First-principles data

Crystal; Symmetry; Case; experimental value; Theory; Remark; Result
NbS2Se2Sn; No. 12; under +3% shear between [010] and [001]; -; rVV10; -; "density of states within about 0.2 eV of the Fermi level 0.413 states/eV per atom; energy relative to the unstrained cell 2.335 meV/atom; shear stress 1.045 GPa"
Au3Cr; No. 221; -; -; DFT (LDA); -; volume 16 Å³ per atom
F5GaGe; No. 15; -; -; DFT (r2SCAN); doubtful: it includes the strain energy of another functional's geometry; formation energy -2.6 eV per atom
Heusler MnNi2Sb; Fm-3m; +2% uniaxial strain along [001], other dimensions held; unstrained MnNi2Sb (Fm-3m): saturation moment per atom 0.805 μB (low-temperature magnetization); DFT (LDA); -; net magnetic moment 1.0 μB per atom
GeP4SnTe8; No. 12; in the unit cell of SnGeAs4Te8; -; TM; doubtful: a control may not isolate what it is meant to, or may not be quite as described; theoretical band gap 0.2 eV
NSiY3; No. 63; biaxial ε_∥ = +0.5%, (001) plane; -; PET-OMat-S (machine-learned potential); -; volume 21 Å³ per atom
BaCu2TiS4; I222; at 3 GPa; -; DFT (PBEsol); -; theoretical band gap 0.4 eV
lithium hexafluorostannate; No. 162; in the unit cell of Li2PbF6; -; DFT (PBEsol); -; "shear modulus (Hill average) 30.47 GPa; Young's modulus (Hill average) 74.71 GPa; elastic constant C11 78.92 GPa; elastic constant C12 21.11 GPa; elastic constant C13 28.83 GPa"
AgGaTi; No. 194; biaxial ε_∥ = +1.5%, (0001) plane; -; DFT (PBEsol); -; "density of states within about 0.2 eV of the Fermi level 0.868 states/eV per atom; mean in-plane stress, positive in tension 3.847 GPa"
AlCuLa; No. 187; in the unit cell of LaPdAl; -; DFT (LDA); -; "density of states within about 0.2 eV of the Fermi level 1.238 states/eV per atom; mean Fermi velocity 2.752 10⁵ m/s"
Au2Ba4CNRh2; No. 139; -; -; DFT (PBEsol); -; "density of states within about 0.2 eV of the Fermi level 0.325 states/eV per atom; shear modulus (Hill average) 27.89 GPa; Young's modulus (Hill average) 73.15 GPa; elastic constant C11 82.15 GPa; elastic constant C12 48.87 GPa; elastic constant C13 26.58 GPa"
CH3I; P21/c; -; -; HSE06+BSE; -; "binding energy of the lowest direct exciton 1.400 eV; energy of the lowest bright exciton 3.159 eV; refractive index at 589 nm with excitons 1.966"
BrI11Pb4Zn2; No. 6; -; -; MGGAC; -; theoretical band gap 2.7 eV
Fe4GeMn2Si; No. 123; -; -; SevenNet-0 (machine-learned potential); -; formation energy -0.3 eV per atom
AsIn2P; No. 164; P-3m1 configuration, 25% heteroatomic pairs; -; PET-MAD-S 1.6 (machine-learned potential); -; energy relative to the P-3m1 order with 12% unlike pairs -0.167 meV/atom
Co3CuNb2; No. 166; biaxial ε_∥ = +1%, (10-10) plane; -; DFT (LDA); -; density of states within about 0.2 eV of the Fermi level 1.437 states/eV per atom
inverse perovskite InNSc3; -; -; volume 17.60 Å³/atom (diffraction); PET-OMAD-S (machine-learned potential); -; volume 17 Å³ per atom
PtS4V; No. 164; -; -; rev-vdW-DF2; -; volume 18 Å³ per atom
bromoform (CHBr3); P63; -; -; DFT (LDA); -; lowest optical phonon at the zone centre (negative if imaginary) 38.39 cm⁻¹
Mo2CrTaN4; P-3m1; -; -; DFT (PBEsol); -; bulk modulus 369 GPa
AuMo; No. 221; -; -; DFT (r2SCAN); without LO-TO splitting; highest zone-center phonon frequency 110 cm⁻¹
YMnCuP2; I-4m2; -; -; SCAN+rVV10; "not the ground state; doubtful: it relaxed to a cell whose proportions differ from the given one's by over 8%"; net magnetic moment 0.7 μB per atom
Zr2PtNi3Si4; P-4m2; -; -; SCAN; -; density of states within about 0.2 eV of the Fermi level 0.433 states/eV per atom
CoPt7; Fm-3m; spins ferromagnetic; -; DFT (r2SCAN); -; volume 15 Å³ per atom